Calculated properties

monoclinic indium sulphide (In2S3) in Cc was studied in PBEsol, where its mean electron mass equals 0.19 m_e.
orthorhombic SiGe in Pmma (at 6 GPa) was studied in SCAN, where its volume equals 20 Å³/atom.
pyrite-type gold diantimonide was studied in PBE (remark: without LO-TO splitting), where its top optical phonon equals 152 cm-1.
BaAu2 in P6/mmm was studied in PBE+D3, where its volume equals 28 Å³/atom. In experiments on it, the volume is 27.44 Å³/atom (diffraction).
cubic intermetallic Nb6PtAu in Pm-3 (-2.4% biaxial strain in the (001) plane) was studied in LDA, where its density of states within about 0.2 eV of the Fermi level equals 1.185 states/eV per atom.
MgCdZn2S4 in P3m1 (-0.5% biaxial strain in the (0001) plane) was studied in PBEsol, where its strain normal to the (0001) plane equals 0.379 %.
Within PBE, tetragonal La3Ti2N3O4 in I-4m2 (-1.5% uniaxial strain along [001]) is found to have a hole mass (harmonic mean over directions) of 0.541 m_e.
orthorhombic CoCdB2 (cobalt cadmium boride) in Amm2 (at 7.5 GPa) was studied in LDA, where its volume equals 10 Å³/atom.
Within SevenNet-l3i5 (machine-learned potential), trigonal Cd2SSe in P3m1 (remark: without LO-TO splitting) is found to have a top optical phonon of 243 cm-1.
Within PBE, monoclinic Ga3AlP2As2 in Cm (-1.5% uniaxial strain along [001]) is found to have a lowest optical phonon at the zone centre (negative if imaginary) of 66.04 cm⁻¹.
trigonal TaNbC2 (tantalum niobium carbide) in P-3m1 (on the lattice of TaMoC2) was studied in PBEsol, where its lowest optical phonon at the zone centre (negative if imaginary) equals -63.09 cm⁻¹.
Within LDA, tetragonal bismuthyl bromide (+2.4% biaxial strain in the (001) plane, other dimensions held) is found to have a mean electron mass of 0.38 m_e.
2H-vanadium diselenide in P63/mmc (on the lattice of TaSe2) was studied in PBE+D3(BJ), where its net moment equals 0.3 μB/atom.
rhombohedral ZnCdHfGeO6 in R3 (+0.75% biaxial strain in the (0001) plane) was studied in HSE06, where its calculated band gap equals 3.9 eV.
trigonal TiSiC2 in P3m1 (+2% biaxial strain in the (0001) plane, other dimensions held) was studied in LDA (remark: doubtful), where its hole mass (harmonic mean over directions) equals 1.435 m_e.
cubic manganese disulfide (MnS2) in Fd-3m (-0.75% uniaxial strain along [111]) was studied in PBEsol, where its lattice constant a equals 9.346 Å, its density equals 3.875 g/cm³, its mean distance to the nearest neighbour equals 2.302 Å, its shortest distance from Mn to its first shell of neighbours equals 2.301 Å, its longest distance from Mn to its first shell of neighbours equals 2.305 Å and its mean transverse strain equals 0.143 %. In experiments on unstrained MnS2 (pyrite, Pa-3), the density is 3.4816 g/cm³ (301 K, X-ray diffraction).
orthorhombic GaAl4As5 (gallium aluminum arsenide) in Imm2 (-0.5% uniaxial strain along [001]) was studied in HSE06@PBE, where its calculated smallest direct gap equals 2.102 eV.
trigonal MoSeTe in P-3m1 (-3.6% biaxial strain in the (0001) plane) was studied in optB88-vdW, where its energy relative to the unstrained cell equals 35.62 meV/atom and its mean in-plane stress, positive in tension equals -6.825 GPa.
Within HSEsol, Na2Mn2AsSb in P4mm is found to have a net moment of 0.0 μB/atom.
Within PET-OMat-S (machine-learned potential), orthorhombic TiMn2NbO8 (titanium manganese niobium oxide) in Cmmm (remark: not the ground state) is found to have a shear modulus (Hill average) of 91.02 GPa, a Young's modulus (Hill average) of 234.0 GPa, a Poisson's ratio (Hill average) of 0.285, a longitudinal speed of sound in a polycrystal of 7.979 km/s, a transverse speed of sound in a polycrystal of 4.374 km/s and an elastic Debye temperature of 652.5 K.
Within PBEsol, rhombohedral NaLiTa2O6 (sodium lithium tantalum oxide) in R3 (+3% uniaxial strain along [1-100]) is found to have a mean electron mass of 0.70 m_e.
Within r2SCAN, rhombohedral lanthanum orthoferrite in R-3c is found to have a density of states within about 0.2 eV of the Fermi level of 0.171 states/eV per atom and a largest spin moment on one atom of 3.916 μB. Experiment gives LaFeO3 (orthorhombic perovskite, Pnma) an ordered moment of 4.6 μB (for Fe).
monoclinic Co4MnSbO8 in C2/m was studied in PBE+U, where its energy of formation equals -1.6 eV/atom.
cubic intermetallic Fe7Co in Im-3m was studied in LAK, where its net moment equals 2.7 μB/atom.